compound	space group	case	method	remark	result	lab value
In3Te4	R-3m	-0.5% biaxial strain in the (0001) plane	HISS	-	calculated band gap 0.00 eV	-
stannite Cu₂ZnGeS₄	I4̄2m, no. 121	ε_[001] = +1.6%, uniaxial	MACE-MPA-0+D3(BJ) (machine-learned potential)	without LO-TO splitting	top optical phonon 354 cm-1	-
rhombohedral HfTeHBr	R3m, no. 160	-	RPA@r2SCAN	-	energy of formation -1.02 eV/atom	-
HfSnO4	P21/m	-	DFT-r2SCAN	-	energy of formation -2.81 eV/atom	-
tetragonal Ti₈NbVCo₂	I4/mmm, no. 139	biaxially strained by +2% in the (001) plane	DFT-PBEsol	-	volume 15.1 Å³/atom	-
tetragonal AgCuHgSnS₄	I4̄, no. 82	-	DFT-PBEsol	-	lowest optical phonon at the zone centre (negative if imaginary) 33.86 cm⁻¹	-
tetragonal ordered W₀.₅Mo₀.₅Pt	P4/mmm, no. 123	cell parameters taken from WMoRh₂	PET-OMat-S (machine-learned potential)	-	lowest optical phonon at the zone centre (negative if imaginary) 103.7 cm⁻¹	-
orthorhombic Rb₂AuBi	Cmcm, no. 63	cell parameters taken from Rb₂AgBi	PET-OMat-S (machine-learned potential)	-	lowest optical phonon at the zone centre (negative if imaginary) 21.78 cm⁻¹	-
tetragonal Au₃Zn	P4/mmm, no. 123	-	DFT (LDA)	-	bulk modulus 206 GPa	-
InBr2	C2/m	-	rVV10	-	volume 36.1 Å³/atom	-
Cd5SeTe4	R3m	-3% biaxial strain in the (0001) plane, other dimensions held	PET-OMat-S (machine-learned potential)	-	lowest optical phonon at the zone centre (negative if imaginary) 18.26 cm⁻¹	-
rhombohedral WS₂	-	[11̄00] axis strained by +2.4%, remaining dimensions unchanged	GFN1-xTB (tight binding)	doubtful: it relaxed to a cell whose proportions differ from the given one's by over 8%	energy relative to the unstrained cell 5.980 meV/atom; uniaxial stress, positive in tension 4.569 GPa	-
rhombohedral CuCrSe₂	R3m, no. 160	-	PET-OMat-S (machine-learned potential)	without LO-TO splitting	top optical phonon 271 cm-1	-
Mg2CdZn3Te6	P3m1	-	HSEsol	-	calculated band gap 0.00 eV	-
cubic Zr₆In₂N	Fm3̄m, no. 225	-	DFT-HSE06	without LO-TO splitting	top optical phonon 463 cm-1	-
tetragonal Ti₂N₂O	I4/mmm, no. 139	-	PET-OMAD-S (machine-learned potential)	-	bulk modulus 174 GPa	-
GaScIn2N4	Cm	-2% biaxial strain in the (100) plane	DFT-HSE06	-	calculated smallest direct gap 2.889 eV; energy relative to the unstrained cell 13.89 meV/atom; mean in-plane stress, positive in tension -10.06 GPa	-
orthorhombic SrSbAs	Cmcm, no. 63	-	DFT-HSE06	doubtful: it includes the strain energy of another functional's geometry	energy of formation -0.78 eV/atom	-
orthorhombic Sr₂CuGa₃	Pmm2, no. 25	-	PET-OMAD-S (machine-learned potential)	-	lowest optical phonon at the zone centre (negative if imaginary) 73.39 cm⁻¹	-
cubic K₂YO₆I	Fm3̄m, no. 225	-	DFT (LDA)	-	energy of formation -1.84 eV/atom	-
hexagonal Na₃AgTe	P6₃/m, no. 176	-	SevenNet-l3i5 (machine-learned potential)	-	volume 30.1 Å³/atom	-
Ta2RhAu	P4/mmm	-	DFT-PBEsol	-	density of states within about 0.4 eV of the Fermi level 0.631 states/eV per atom; highest zone-centre vibration of the computed cell 207.7 cm⁻¹; energy of mixing from TaRh and TaAu in the P4/mmm structure -19.98 meV/atom	-
2H-VSe₂	P6₃/mmc, no. 194	-	BEEF-vdW	-	lowest optical phonon at the zone centre (negative if imaginary) 19.82 cm⁻¹	-
rhombohedral LaAlO₃	R3̄c, no. 167	biaxially strained by -3% in the (0001) plane	DFT-HSE06	-	calculated smallest direct gap 4.901 eV	unstrained LaAlO3 (R-3c): band gap = 5.6 eV (single crystal, optical measurement)